formula	space group	system	method	remark	result	expt.
orthorhombic Cd2SnO4	-	(010) surface plane, 5.0 Å film	HSE06@PBE	-	computed smallest direct gap 2.235 eV	-
CuAl2S4	No. 160	-	PBE+D3(BJ)	-	density of states within about 0.2 eV of the Fermi level 0.240 states/eV per atom	-
AgBiOTe	No. 129	-	GGA-PBEsol	-	elastic constant C44 35.25 GPa	-
SrAl4	I4/mmm	(100) surface, 6.6 Å film	r²SCAN	-	work function 3.9 eV	SrAl4 (body-centred tetragonal, I4/mmm): work function 3.05 eV (film, (001) face, UPS secondary electron cutoff)
ZnSiO3	No. 72	-	GGA-PBEsol	-	computed band gap 3.4 eV	-
ε-TaN	No. 189	(10-10) surface plane, 11.9 Å film	revPBE	doubtful: it includes the strain energy of another functional's geometry	surface energy 2.6 J/m2	-
brookite TiO2	No. 61	(010) surface plane, 13.8 Å film	GGA-PBEsol	-	mean distance to the nearest neighbour 1.865 Å; distance between the film's outermost nuclei 13.38 Å; shortest distance between two atoms 1.783 Å	-
ZrTaC2	No. 166	neutral hydrogen interstitial (H_{i}), 28-atom cell, from the pure elements	PET-OMAD-S (machine-learned potential)	-	formation energy 1.1 eV	-
TiGaAl	No. 109	neutral titanium on the aluminum site (Ti_{Al}) (next to 2 Al, 6 Ga and 4 Ti), 24-atom cell	GGA-PBEsol	-	density of states within about 0.4 eV of the Fermi level 0.520 states/eV per atom	-
ordered Sn0.5Si2.5N4	No. 6	-	r²SCAN	-	hole mass (harmonic mean over directions) 1.219 m_e	-
m-HfO2	-	(001) surface plane, 7.9 Å film	HSE	doubtful: a label or description may not fit the structure that was computed	computed band gap 5.9 eV	bulk HfO2 (P21/c): band gap 5.9 eV
TiC	-	(001) surface slab, about 9 Å thick, with Mo for the outermost Ti	WC	-	density of states within about 0.2 eV of the Fermi level 0.541 states/eV per atom	-
brizziite (NaSbO3)	-	(11-20) surface plane, 10.7 Å film	DFT-LDA	-	electron affinity 5.2 eV	-
ZrSn3S3Se5	No. 6	neutral missing sulfur atom (v_{S}) (next to 1 Sn and 2 Zr), 24-atom cell	DFT-LDA	-	computed gap between filled and empty levels 0.095 eV	-
ordered Ge0.375Si0.625	No. 156	substitutional boron impurity at the silicon site (B_{Si}) (site 3 of 5), 1 in 20	PET-OMat-S (machine-learned potential)	-	substitution energy 0.8 eV	-
NaSnN	No. 186	(11-20) surface plane, 5.0 Å film	DFT-LDA	doubtful: it includes the strain energy of another functional's geometry	surface energy 1.0 J/m2	-
YSc3B8	P6/mmm	-	GGA-PBEsol	-	density of states within about 0.4 eV of the Fermi level 0.309 states/eV per atom; energy of mixing from ScB2 and YB2 in the P6/mmm structure 24.40 meV/atom	-
In3Se2S	No. 8	-	PET-MAD-S 1.6+D3(BJ) (machine-learned potential)	-	volume 28 Å³/atom	-
Ru2Al3	No. 139	neutral missing aluminum atom (v_{Al}) (next to 6 Al and 8 Ru), 45-atom cell, Ru-rich	LAK	doubtful: it includes the strain energy of another functional's geometry	formation energy 3.0 eV	-
fcc Ag	-	(111) surface plane, 4.8 Å film	DFT-LDA	-	density of states within about 0.2 eV of the Fermi level 0.286 states/eV per atom	-
AuCuIn4	No. 97	-	GGA-PBEsol	-	density of states within about 0.4 eV of the Fermi level 0.341 states/eV per atom	-
HfOTe	No. 156	(11-20) surface plane, 7.1 Å film	GGA-PBEsol	-	electron affinity 4.2 eV	-
Ta2Si3C5	Cm	P substituting for C (site 2 of 5), 1 in 15	GGA-PBE	-	substitution energy -0.6 eV	-
Li2BiNbO6	No. 148	(11-20) surface plane, 10.5 Å film	BLYP	-	ionization potential 6.9 eV	-